LiAg2VO4 (I-4) was studied in DFT (r2SCAN), where its largest phonon frequency in the Brillouin zone equals 857 cm-1, its zone-center wavenumber ν_LO of the highest longitudinal mode equals 857 cm-1, its mean vibrational frequency equals 325 cm-1, its equivalent Debye temperature for the first phonon frequency moment equals 623 K, its width of the widest forbidden frequency range between phonon bands equals 260 cm-1 and its ZPE equals 60.4 meV atom⁻¹.
MnO6V2 (C2/c) was studied in r²SCAN+U, where its largest phonon frequency in the Brillouin zone equals 1004 cm-1, its zone-center wavenumber ν_LO of the highest longitudinal mode equals 1004 cm-1, its mean vibrational frequency equals 391 cm-1, its equivalent Debye temperature for the first phonon frequency moment equals 749 K, its width of the widest forbidden frequency range between phonon bands equals 90 cm-1 and its ZPE equals 72.6 meV atom⁻¹.
AlBaBiO4 (P2_1/m) was studied in DFT (r2SCAN), where its largest phonon frequency in the Brillouin zone equals 827 cm-1, its zone-center wavenumber ν_LO of the highest longitudinal mode equals 827 cm-1, its mean vibrational frequency equals 327 cm-1, its equivalent Debye temperature for the first phonon frequency moment equals 626 K, its width of the widest forbidden frequency range between phonon bands equals 106 cm-1 and its ZPE equals 60.7 meV atom⁻¹.
Within r²SCAN+rVV10, MnSeTeZn (R3m) is found to have a largest phonon frequency in the Brillouin zone of 238 cm-1, a zone-center wavenumber ν_LO of the highest longitudinal mode of 238 cm-1, a mean vibrational frequency of 140 cm-1, an equivalent Debye temperature for the first phonon frequency moment of 268 K, a width of the widest forbidden frequency range between phonon bands of 12 cm-1 and a ZPE of 25.9 meV atom⁻¹.
CN2Na2 (C2/m) was studied in DFT (r2SCAN), where its largest phonon frequency in the Brillouin zone equals 2152 cm-1, its zone-center wavenumber ν_LO of the highest longitudinal mode equals 2152 cm-1, its mean vibrational frequency equals 459 cm-1, its equivalent Debye temperature for the first phonon frequency moment equals 881 K, its width of the widest forbidden frequency range between phonon bands equals 700 cm-1 and its ZPE equals 85.4 meV atom⁻¹.
NaO3Sb (Fd-3m) was studied in DFT (r2SCAN), where its largest phonon frequency in the Brillouin zone equals 843 cm-1, its mean vibrational frequency equals 352 cm-1, its equivalent Debye temperature for the first phonon frequency moment equals 676 K, its width of the widest forbidden frequency range between phonon bands equals 100 cm-1, its ZPE equals 65.5 meV atom⁻¹ and its constant-volume specific heat capacity at 298 K equals 0.498 kJ/(kg K).
Within DFT (r2SCAN), AgScSe2 (P2_12_12_1) is found to have a largest phonon frequency in the Brillouin zone of 277 cm-1, a zone-center wavenumber ν_LO of the highest longitudinal mode of 277 cm-1, a mean vibrational frequency of 131 cm-1, an equivalent Debye temperature for the first phonon frequency moment of 251 K, a width of the widest forbidden frequency range between phonon bands of 0 cm-1 and a ZPE of 24.3 meV atom⁻¹.
Within DFT (r2SCAN), alpha-IrSn4 is found to have a largest phonon frequency in the Brillouin zone of 189 cm-1, a mean vibrational frequency of 117 cm-1, an equivalent Debye temperature for the first phonon frequency moment of 225 K, a width of the widest forbidden frequency range between phonon bands of 0 cm-1, a ZPE of 21.8 meV atom⁻¹ and a constant-volume specific heat capacity at 298 K of 0.182 kJ/(kg K). Measurements on it find a Debye temperature of 255 K (single crystal, calorimetric, low-temperature specific heat).
ClHg2P3 (C2/c) was studied in DFT (r2SCAN), where its largest phonon frequency in the Brillouin zone equals 471 cm-1, its mean vibrational frequency equals 198 cm-1, its equivalent Debye temperature for the first phonon frequency moment equals 380 K, its width of the widest forbidden frequency range between phonon bands equals 64 cm-1, its ZPE equals 36.8 meV atom⁻¹ and its constant-volume specific heat capacity at 298 K equals 0.254 kJ/(kg K).
beta-O6P2Zn was studied in DFT (r2SCAN), where its largest phonon frequency in the Brillouin zone equals 1352 cm-1, its zone-center wavenumber ν_LO of the highest longitudinal mode equals 1343 cm-1, its mean vibrational frequency equals 516 cm-1, its equivalent Debye temperature for the first phonon frequency moment equals 990 K, its width of the widest forbidden frequency range between phonon bands equals 107 cm-1 and its ZPE equals 96.0 meV atom⁻¹.
Within r²SCAN+U, Fe2O12Se4Sr (P2/m) is found to have a largest phonon frequency in the Brillouin zone of 887 cm-1, a mean vibrational frequency of 354 cm-1, an equivalent Debye temperature for the first phonon frequency moment of 679 K, a width of the widest forbidden frequency range between phonon bands of 61 cm-1, a ZPE of 65.8 meV atom⁻¹ and a constant-volume specific heat capacity at 298 K of 0.513 kJ/(kg K).
Within DFT (r2SCAN), ZnP2 (Pna21) is found to have a largest phonon frequency in the Brillouin zone of 476 cm-1, a mean vibrational frequency of 265 cm-1, an equivalent Debye temperature for the first phonon frequency moment of 509 K, a width of the widest forbidden frequency range between phonon bands of 54 cm-1, a ZPE of 49.4 meV atom⁻¹ and a constant-volume specific heat capacity at 298 K of 0.502 kJ/(kg K). Measurements on ZnP2 (α, P41212) find a Debye temperature of 465 K.
Within DFT (r2SCAN), AgF3Pd (P2_1/m) is found to have a largest phonon frequency in the Brillouin zone of 579 cm-1, a zone-center wavenumber ν_LO of the highest longitudinal mode of 579 cm-1, a mean vibrational frequency of 230 cm-1, an equivalent Debye temperature for the first phonon frequency moment of 442 K, a width of the widest forbidden frequency range between phonon bands of 36 cm-1 and a ZPE of 42.8 meV atom⁻¹.
Within DFT (r2SCAN), ClNZn2 (Pna2_1) (remark: has imaginary modes) is found to have a largest phonon frequency in the Brillouin zone of 765 cm-1 and a zone-center wavenumber ν_LO of the highest longitudinal mode of 765 cm-1.
CoMnSiTi (F-43m) was studied in DFT (r2SCAN), where its largest phonon frequency in the Brillouin zone equals 455 cm-1, its zone-center wavenumber ν_LO of the highest longitudinal mode equals 431 cm-1, its mean vibrational frequency equals 286 cm-1, its equivalent Debye temperature for the first phonon frequency moment equals 549 K, its width of the widest forbidden frequency range between phonon bands equals 0 cm-1 and its ZPE equals 53.2 meV atom⁻¹.
KTlBr4 (Pnna) was studied in r²SCAN+rVV10, where its largest phonon frequency in the Brillouin zone equals 210 cm-1, its zone-center wavenumber ν_LO of the highest longitudinal mode equals 210 cm-1, its mean vibrational frequency equals 91 cm-1, its equivalent Debye temperature for the first phonon frequency moment equals 174 K, its width of the widest forbidden frequency range between phonon bands equals 40 cm-1 and its ZPE equals 16.8 meV atom⁻¹.